[r2SCAN] L10 NiFe (P4/mmm), +2% uniaxial strain along [001]: net spin moment = 1.74 μB/atom [measured: unstrained Fe0.5Ni0.5 (alloy, Fm-3m): saturation moment per atom 1.65 μB (magnetisation)]
[SCAN] RuNi2Si6 (P-3m1): average DOS within approximately ±0.2 eV of the Fermi level = 0.224 states/eV per atom
[PBEsol] 2H-CuInO2 (P63/mmc), ε_biax = -2% in the (0001) plane: volume per atom = 13.3 A^3/atom [measured: unstrained CuInO2 (R-3m): volume 13.60 Å³/atom (diffraction)]
[PBEsol] InGaN2 (P-4m2), +1.8% [110]/[001] shear strain: average nearest-neighbor distance = 2.011 angstrom, smallest first-neighbour distance of gallium = 1.969 angstrom, longest Ga bond length in the first coordination shell = 1.976 angstrom
[CHGNet 0.3.0 (machine-learned potential)] WC-type NbN: volume per atom = 11.1 A^3/atom [measured: volume 10.44 Å³/atom (diffraction)]
[PBE] Cu2InScO4 (P-3m1), ε_biax = -0.75% in the (11-20) plane: volume per atom = 13.6 A^3/atom
[PBE+U] Rb3B2V3O12 (P31m): unit-cell parameter a = 8.254 angstrom, c-axis lattice parameter = 5.426 angstrom
[PET-OMat-S (machine-learned potential)] MnFeNi6 (P4/mmm): G_Hill = 93.05 GPa, VRH-averaged elastic modulus E = 238.0 GPa, elastic constant C11 = 334.4 GPa, elastic constant C12 = 63.46 GPa, elastic constant C13 = 142.7 GPa, elastic constant C33 = 249.8 GPa
[PBE] Al4NAsSb2 (R3m), in the Ga4NAsSb2 lattice: average DOS within approximately ±0.2 eV of the Fermi level = 0.182 states/eV per atom
[PBE] Hf3Ge (Pm-3n): average DOS within approximately ±0.2 eV of the Fermi level = 1.177 states/eV per atom, G_Hill = 44.16 GPa, VRH-averaged elastic modulus E = 117.2 GPa, elastic constant C11 = 222.4 GPa, elastic constant C12 = 57.78 GPa, elastic constant C44 = 28.32 GPa
[PBE] MgNi6Ge6 (P6/mmm): net spin moment = 0.00 μB/atom
[HSEsol] Cu2MoS4, two-dimensional (2D) nanosheet: CBM depth below vacuum = 4.36 eV
[PBE] Zn3O2S (Imm2), under 12 GPa pressure: longest Zn bond length in the first coordination shell = 1.972 angstrom, relative volume change = -9.046 %
[PET-OMAD-S (machine-learned potential)] AsS (Fm-3m): volume per atom = 18.6 A^3/atom [measured: AsS (P21/c): volume 24.95 Å³/atom (293 K, diffraction)]
[PBEsol] Li2FeNi3O8 (R-3m), ε_[0001] = +3%, uniaxial (remark: doubtful): unit-cell parameter a = 5.618 angstrom, c-axis lattice parameter = 14.19 angstrom, density ρ = 4.800 g/cm^3, average nearest-neighbor distance = 1.901 angstrom, smallest first-neighbour distance of lithium = 1.938 angstrom, longest Li bond length in the first coordination shell = 1.965 angstrom
[r2SCAN] Nb3Mo3Al2 (Pmm2): volume per atom = 16.2 A^3/atom
[PBEsol] SnSiO4 (Cmmm), -1.5% biaxial strain in the (100) plane: lowest optical-branch frequency at the BZ center (negative for an imaginary mode) = 125.3 cm-1
[LDA] wurtzite HgTe, ε_biax = +0.75% in the (11-20) plane: ΔE vs. the undeformed cell = 0.721 meV per atom, average in-plane stress (tensile positive) = 0.491 GPa
[r2SCAN] GeSe2 (P6222): hole effective mass mh* harmonically averaged over directions = 0.231 m_0
[PET-MAD-S 1.6 (machine-learned potential)] AuLiTe4 (P2/c): lowest optical-branch frequency at the BZ center (negative for an imaginary mode) = 37.35 cm-1
[PBEsol] TiNbO4 (I-4m2) (remark: doubtful: it includes the strain energy of another functional's geometry): total energy with respect to the P-421m structure = 26.17 meV per atom
[r2SCAN+rVV10] HfFe6Ge6 (P6/mmm), AFM, alternating (0001) planes: calculated bandgap = 0.00 eV
[LDA] Pt3Zn3AlSn (Amm2) (remark: doubtful: it includes the strain energy of another functional's geometry): ΔHf = -0.37 eV atom⁻¹
[HSE06] AsTaO4 (Cmcm): calculated bandgap = 2.91 eV
[r2SCAN+rVV10] hexagonal TaB2: volume per atom = 9.1 A^3/atom [measured: volume 8.98 Å³/atom (diffraction)]
[PBE] Hg2STe (Pmmn) (remark: doubtful: it includes the strain energy of another functional's geometry): ΔHf = 0.05 eV atom⁻¹
[PW91] WCo2 (P-3m1), in the FeCo2 lattice: average DOS within approximately ±0.2 eV of the Fermi level = 1.085 states/eV per atom, avg. Fermi velocity vF = 3.368 10⁵ m/s
[SevenNet-0 (machine-learned potential)] Ru5Cu3 (Im-3m), under 6 GPa pressure: volume per atom = 12.9 A^3/atom
[MACE-MPA-0 (machine-learned potential)] LaY3O6 (R-3), R3 ordered phase, 12% dissimilar pairs: ΔHf = -3.63 eV atom⁻¹
[PBE] NbO2 (I41/amd), -1.5% biaxial strain in the (001) plane: average DOS within approximately ±0.2 eV of the Fermi level = 0.233 states/eV per atom, ΔE vs. the undeformed cell = 11.96 meV per atom, average in-plane stress (tensile positive) = -11.07 GPa
[EAM (force field)] Ru, +2% biaxial strain parallel to (0001), zero out-of-plane strain (remark: without LO-TO splitting): highest optical phonon frequency at Γ = 335 cm-1
[r2SCAN+rVV10] HfZrN2 (C2/m), +3.6% shear strain between [100] and [010]: calculated bandgap = 0.00 eV